First-principles data

compound	symmetry	system	experiment	method	result
Li₂CdSiS₄	I4̄	-	Li2CdSiS4 (orthorhombic, Pmn21): band gap = 3.76 eV	r2SCAN+D4	theoretical smallest direct gap 3.955 eV
BaMgBi2	P4/nmm	(100) surface, 4.7 Å film	-	HSE06	theoretical smallest direct gap 0.708 eV
YS₂ (010) surface	C2/m	t_film = 8.5 Å	-	MS0	theoretical smallest direct gap 2.502 eV
Cs2ZrCl6	Fm-3m	(110) surface, 14.6 Å film	Cs2ZrCl6 (Fm-3m): optical gap = 4.77 eV (nanostructure, UV-visible absorption onset)	PBEsol	theoretical smallest direct gap 3.626 eV
Sr₂Zr₃O₈ (110) surface	C2/m	t_film = 5.6 Å	-	HISS	theoretical smallest direct gap 5.772 eV
Na₂Cu₂ZrS₄ (010) surface	C2/m	t_film = 7.4 Å	-	HSE06	theoretical smallest direct gap 2.394 eV
alpha-V₂O₅ (100) surface	Pmmn	t_film = 3.5 Å	bulk V2O5 (Pmmn): smallest direct gap = 2.3 eV (powder, diffuse reflectance)	PBEsol	theoretical smallest direct gap 2.544 eV
CdHgS₂ (100) surface	P4̄m2	t_film = 18.6 Å	-	PBEsol	theoretical smallest direct gap 0.631 eV
K₂PtH₄ (100) surface	P4₂/mnm	t_film = 5.6 Å	-	PBEsol	theoretical smallest direct gap 3.255 eV
rutile PbO₂ (001) surface	-	t_film = 3.4 Å	-	HSE06	theoretical smallest direct gap 2.547 eV
SrCa2O3	P-3m1	(10-10) surface, 12.0 Å film	-	sX-LDA	theoretical smallest direct gap 1.446 eV
In₃GaAl₂N₆ (100) surface	C2	t_film = 14.9 Å	-	HSE06	theoretical smallest direct gap 2.038 eV
MgLa₂SnO₆ (112̄0) surface	R3̄	t_film = 11.4 Å	-	HSE12	theoretical smallest direct gap 4.772 eV
MgZrN₂ (101) surface	I4₁/amd	t_film = 4.0 Å	-	HISS	theoretical smallest direct gap 3.337 eV
YAgSe₂ (001) surface	P2₁2₁2₁	t_film = 20.4 Å	-	r2SCAN	theoretical smallest direct gap 1.594 eV
BiNbO₄	C2/c	-	BiNbO4 (P-1): band gap = 3.36 eV (powder, diffuse reflectance)	HISS+SOC	theoretical smallest direct gap 4.061 eV; directionally averaged hole effective mass (harmonic mean) 0.698 m_0
CaTa2O6	C2/m	(010) surface, 3.8 Å film	-	HSE06	theoretical smallest direct gap 5.009 eV
AgZnGaTe₃	Cm	-	-	HSE06	theoretical smallest direct gap 0.903 eV
YScSb₂	-	slab cut parallel to the (001) plane, parent-cubic {110} orientation, thickness of about 8 Å, with replacement of the outermost antimony by phosphorus	-	HSEsol	theoretical smallest direct gap 0.889 eV
BiSF	P3m1	-	-	WC	theoretical smallest direct gap 1.612 eV
Cd₂ZnSe₃ (110) surface	Cmc2₁	t_film = 4.1 Å	bulk Cd2ZnSe3 (alloy, P63mc): band gap = 1.99 eV (295 K, photoluminescence)	GAM	theoretical smallest direct gap 2.280 eV
Cd₃Se₂Te (010) surface	Cc	t_film = 11.4 Å	-	HISS	theoretical smallest direct gap 2.251 eV
Sn₄GeTe₅ (110) surface	I4	t_film = 13.9 Å	-	HSE06	theoretical smallest direct gap 1.219 eV
Pb6STe5	P-3m1	(10-10) surface, 7.8 Å film	-	r2SCAN	theoretical smallest direct gap 0.797 eV
LiInS2	Pna21	(100) surface, 3.4 Å film	bulk LiInS2 (Pna21): band gap = 3.59 eV (298 K)	HSE06	theoretical smallest direct gap 3.527 eV
H₂P₂ZrO₆	P3̄	nanosheet, number of layers: 1	-	rVV10	theoretical smallest direct gap 4.672 eV
Ba2ThCu2Se5	C2/m	(010) surface, 8.4 Å film	-	r2SCAN	theoretical smallest direct gap 1.245 eV
Cu₂SiSe₃	Cc	-	-	TASK	theoretical smallest direct gap 1.187 eV
AuTlS₂ (100) surface	P4/mbm	t_film = 11.1 Å	-	HSE06	theoretical smallest direct gap 1.388 eV
CsCaSbCl₆	P312	-	-	HSE12	theoretical smallest direct gap 4.740 eV
Hg₅S₃Se₂ (100) surface	C2	t_film = 4.7 Å	-	HSE06	theoretical smallest direct gap 3.130 eV
Ge2SSe	P21/c	-	Ge2SSe (alloy, Pnma): smallest direct gap = 1.38 eV (polarised absorption and photoreflectance)	HSE06	theoretical smallest direct gap 1.594 eV; directionally averaged hole effective mass (harmonic mean) 0.382 m_0